First-principles data

1. Ba2Ag3In6 (space group P-62m, #189), (10-10) slab, 7.4-Å-thick slab: HISS calculated bandgap energy 0.0 eV
2. Ir2Ni, (001) slab, film thickness ~12 Å, {110}-oriented with respect to the parent cubic axes, Rh in place of the outermost Ir: GGA-PBEsol calculated bandgap energy 0.0 eV
3. ordered InGa0.5Al0.5Se3 (space group C2/c, #15): HSE06 calculated bandgap energy 1.5 eV
4. NaCdAs (space group Pnma, #62), (001) slab, 8.0-Å-thick slab: HSE06 calculated bandgap energy 0.7 eV
5. MgRu2Al3, (110) slab, roughly 9 angstroms thick, using the ordered phase's crystallographic axes, outermost aluminum atoms replaced by indium: HSE06 calculated bandgap energy 0.0 eV
6. K2PbSSe (space group P2_1/m, #11), (010) slab, 4.3-Å-thick slab: HSE06 calculated bandgap energy 3.0 eV
7. PoSe3 (space group Im-3m, #229): r²SCAN calculated bandgap energy 0.0 eV
8. PtNi2, (001) slab, about 11 Å thick, with iron in place of the outermost nickel: HSE06 calculated bandgap energy 0.0 eV
9. In2Ga4Te3S3 (space group Cm, #8), freestanding sheet, 2-layer slab: r2SCAN+D3(BJ) calculated bandgap energy 1.3 eV
10. CuAgAs2O4 (space group P1, #1): HSE06 calculated bandgap energy 3.4 eV
11. Ta6Mo (space group R-3, #148), (10-10) slab, 10.5-Å-thick slab: r2SCAN+rVV10 calculated bandgap energy 0.0 eV
12. Ca2CdSi (space group Fm-3m, #225): MS-PBEl calculated bandgap energy 0.0 eV
13. ScAgGa, (100) slab, ~9 Å slab cut parallel to {11-20} of the hexagonal parent structure, with Mg occupying the outermost Ag sites: HSE06 calculated bandgap energy 0.0 eV
14. Ba2CuP2O8, (001) film, about 13 Å thick, with S for the outermost O: HSE06 calculated bandgap energy 1.3 eV
15. Rh3PtAl4 (space group P4/mmm, #123), (110) slab, 8.3-Å-thick slab: HSE06 calculated bandgap energy 0.0 eV
16. Cr2Mn, (0001) film, about 12 Å thick ({111} on the underlying cubic axes): HISS calculated bandgap energy 0.0 eV
17. kotulskite (PdTe) (space group P6_3/mmc, #194): HSE12s calculated bandgap energy 0.0 eV; vs experiment: band gap 0 eV (a metal, no gap)
18. Zr4CuC2N (space group R-3m, #166), (11-20) slab, 6.6-Å-thick slab: HISS calculated bandgap energy 0.0 eV
19. chloromagnesite (MgCl2), freestanding sheet, 1L: GW (G0W0@r2SCAN) (remark: doubtful) calculated bandgap energy 9.9 eV; vs experiment: bulk MgCl2 (R-3m): band gap 7.5 eV (estimated from Cl K X-ray emission and absorption spectra)
20. Pt4Ni3Ga (space group I4/mmm, #139), (100) slab, 7.7-Å-thick slab: r²SCAN calculated bandgap energy 0.0 eV
21. AgCuF3 (space group Pnma, #62): WC calculated bandgap energy 0.0 eV
22. MoRu3Si2 (space group P4/mmm), (101) surface, 11.0 Å film: HSE06 calculated bandgap energy 0.0 eV
23. SrAg3Ga (space group I4mm, #107), (100) slab, 9.4-Å-thick slab: HISS calculated bandgap energy 0.0 eV
24. CaGa2SiN4 (space group I-42m, #121), (100) slab, 9.8-Å-thick slab: HISS+SOC calculated bandgap energy 2.1 eV
25. PdZn5 (space group Amm2, #38), (110) slab, 4.6-Å-thick slab: HSE06 calculated bandgap energy 0.0 eV
26. AgInHfS3 (space group Cmcm, #63), (010) slab, 7.5-Å-thick slab: GGA-PBEsol calculated bandgap energy 0.6 eV
27. BiF2Cl (space group Cmcm, #63), (001) slab, 3.6-Å-thick slab: r²SCAN calculated bandgap energy 3.5 eV
28. ordered In0.8Ga0.2P0.6As0.4 (space group Imm2, #44), (100) slab, 4.1-Å-thick slab: r²SCAN calculated bandgap energy 2.0 eV
29. Nb3B4 (space group Immm, #71), (100) slab, 6.3-Å-thick slab: HSE06 calculated bandgap energy 0.0 eV; vs experiment: bulk Nb3B4 (Immm): band gap 0 eV (metallic, no gap)
30. Sc5FeZn4 (space group P4/mmm), (110) surface, 4.6 Å film: HSE12 calculated bandgap energy 0.0 eV
31. TiHf2NbO8 (space group Cmmm, #65), (100) slab, 10.1-Å-thick slab: GGA-PBEsol calculated bandgap energy 0.0 eV
32. TaS2 (space group P42/mnm): HSE06 calculated bandgap energy 0.0 eV